Calculated properties

Crystal, Symmetry, Case, Theory, Remark, Result, observed
Sr2Ni4ZnSb3, No. 115, -, r2SCAN, -, unscreened plasma frequency 3.95 eV; Fermi velocity v_F (rms) 4.74 ×10⁵ m/s; electrical resistivity times electron MFP 15.8 ×10⁻¹⁶ Ω m²; smallest intraband plasma frequency 3.25 eV; max. plasma freq. 4.26 eV; resistivity × MFP along the best axis 13.3 ×10⁻¹⁶ Ω m², -
YNi6Ga4, No. 187, -, r2SCAN, -, interband part of Im ε(ω) at a photon energy of 0.5 eV 64; interband part of Im ε(ω) at a photon energy of 0.75 eV 48; interband part of Im ε(ω) at a photon energy of 1 eV 42; interband part of Im ε(ω) at a photon energy of 1.25 eV 34; interband part of Im ε(ω) at a photon energy of 1.5 eV 25; interband part of Im ε(ω) at a photon energy of 2 eV 17, -
Y3Sc, No. 25, -, r2SCAN, -, net magnetization 0.68 μB per atom, -
BaPdGaAl, No. 160, -, r2SCAN, -, CIELAB lightness L* 74; redness (a*) -3; b* coordinate in CIELAB colour space 17; C* (CIELAB color) 18, -
Ca3Pd2Sb3, No. 63, -, r2SCAN, -, unscreened free-electron (Drude) plasma energy 2.70 eV; smallest principal value of unscreened ħω_p 2.13 eV; lowest bulk plasmon energy 13.26 eV; solar absorptance at zero transmittance 58 %; visible light transmittance of a 10 nm film 31 %; hyperbolic spectral bandwidth Δ(ħω) 0.00 eV, -
Hf3NbO, No. 221, -, r2SCAN, -, bulk modulus 162 GPa, -
Ni3InSn5, No. 191, -, r2SCAN, -, electric field gradient V_zz at Ni -3.53 ×10²¹ V/m²; quadrupole asymmetry parameter for nickel 0.09; magnitude of the Ni quadrupole coupling constant 13.8 MHz; highest pure quadrupole resonance frequency of nickel 6.93 MHz; electric field gradient V_zz at In -1.09 ×10²¹ V/m²; quadrupole asymmetry parameter for indium 0.00, -
CsBiSnTe3, P21/m, -, HSE06, -, theoretical minimum vertical gap between the valence and conduction bands 1.26 eV; theoretical band-gap energy (incl. SOC) 0.62 eV; theoretical smallest direct gap including spin–orbit coupling (SOC) 0.78 eV, -
IrAuZn2, No. 123, -, r2SCAN, -, total DOS at the Fermi energy calculated with SOC 0.23 per eV per atom, -
Sc2NiAl, No. 25, -, r2SCAN, -, interband part of Im ε(ω) at a photon energy of 3 eV 15; interband part of Im ε(ω) at a photon energy of 5 eV 6.5, -
Pt2AgB2, I4/mmm, -, r2SCAN, -, theoretical band-gap energy (incl. SOC) 0.00 eV, -
YAg6Sn6, No. 71, 119Sn nuclear gamma resonance (NGR) spectrum, r2SCAN, -, mean isomer shift δ with respect to CaSnO3 or SnO2 2.36 mm/s, -
C7H3Li2NO4, No. 15, -, r2SCAN+rVV10, -, electric field gradient V_zz at N -8.91 ×10²¹ V/m²; quadrupole asymmetry parameter for nitrogen 0.26; magnitude of the N quadrupole coupling constant 4.41 MHz; highest pure quadrupole resonance frequency of nitrogen 3.59 MHz, -
ZnC, P-3m1, -, r2SCAN+rVV10, -, absorption cross section per unit volume of a small sphere in water from 400 to 700 nm 15 μm²/μm³; absorption cross section per unit volume of a small sphere in water from 700 to 1350 nm 4.2 μm²/μm³, -
Rb2Tl2PbCl6, No. 12, -, r2SCAN+rVV10 shifted to the HSE06 gap, -, long-wavelength refractive index 1.84; optical dielectric constant 3.39; optical constant n at 589 nm 1.90; birefringence Δn at long wavelengths 0.030; 589 nm birefringence 0.041; V_d 21, -
KTlNiF6, P-31c, -, r2SCAN+U, -, net magnetization 0.22 μB per atom, -
La3RhAg, Cmcm, -, r2SCAN, -, absorption cross section per unit volume of a small sphere in water from 400 to 700 nm 21 μm²/μm³; absorption cross section per unit volume of a small sphere in water from 700 to 1350 nm 5.6 μm²/μm³, -
SnSb3As, No. 9, -, r2SCAN+rVV10, -, avg. Bader charge (Sn) 0.36 e; avg. Bader charge (Sb) 0.02 e; avg. Bader charge (As) -0.43 e, -
V3Pd2, I4/mmm, -, r2SCAN, -, unscreened free-electron (Drude) plasma energy 3.42 eV; lowest bulk plasmon energy 11.04 eV; negative of the ratio of the real to the imaginary part of the permittivity at 633 nm 0.02; solar absorptance at zero transmittance 35 %; visible light transmittance of a 10 nm film 13 %; average interband dielectric loss factor ε″ over the 800–2500 nm band 56, -
ZrBe2, P6/mmm, -, r2SCAN, "metallic, and in good metals electrons carry most of the heat", Pugh's ratio B/G 1.22; v_l 7.61 km s⁻¹; speed of sound (transverse waves) 4.76 km s⁻¹; mean sound velocity v_m 5.24 km s⁻¹; Θ_D 653 K; minimum lattice thermal conductivity κ_min 1.7 W/m-K, -
TlAgIn2Cl8, No. 148, -, HSE06, -, theoretical minimum vertical gap between the valence and conduction bands 4.03 eV; theoretical band-gap energy (incl. SOC) 4.01 eV; theoretical smallest direct gap including spin–orbit coupling (SOC) 4.01 eV, -
ZrTiPdIn, No. 99, -, r2SCAN, -, bulk modulus 115 GPa, -
TaCoB2, No. 62, -, r2SCAN, -, "optical dielectric constant (real part, 633 nm) 0.34; imaginary permittivity ε″ at 633 nm 18", -
TmCu2Si2, No. 139, -, r2SCAN, -, (ρλ)_max (worst transport axis) 17.8 ×10⁻¹⁶ Ω m², -
Ba3Fe2ScO8, No. 13, -, r2SCAN+U, -, Ba 5p PDOS per atom integrated over occupied states 5.9; occupied Ba 5p band center relative to the Fermi level -11.21 eV; Fe 3d PDOS per atom integrated over occupied states 5.8; occupied Fe 3d band center relative to the Fermi level -5.12 eV; Sc 3d PDOS per atom integrated over occupied states 1.2; occupied Sc 3d band center relative to the Fermi level -3.06 eV, -
K3Sc3HfSe8, R-3m, -, r2SCAN with spin–orbit coupling, -, r²SCAN bandgap including SOC 1.30 eV, -
FeGa2S4, P-3m1, -, r2SCAN+rVV10, -, paramagnetic Curie–Weiss temperature 17 K, Curie-Weiss temperature = -160 K (from the magnetic susceptibility)
PdAu2Bi2, No. 12, -, r2SCAN, -, avg. Bader vol. (Pd) 18.0 Å^3; avg. Bader vol. (Au) 22.3 Å^3; avg. Bader vol. (Bi) 23.9 Å^3, -
Cr2VS4, Cm, -, r2SCAN, -, electric field gradient V_zz at V 1.14 ×10²¹ V/m²; quadrupole asymmetry parameter for vanadium 0.95; magnitude of the V quadrupole coupling constant 1.43 MHz; highest pure quadrupole resonance frequency of vanadium 0.277 MHz, -
LiNbIrAl, No. 216, -, r2SCAN, -, energy separation ΔE to the next valence band 1.96 eV, -
Ca2MgPtO6, No. 14, -, r2SCAN, -, ΔH_f -2.11 eV atom⁻¹, -
Na5OsO6, C2/m, -, r2SCAN, -, magnitude of m_s(Os) with SOC 0.37 μ_B, -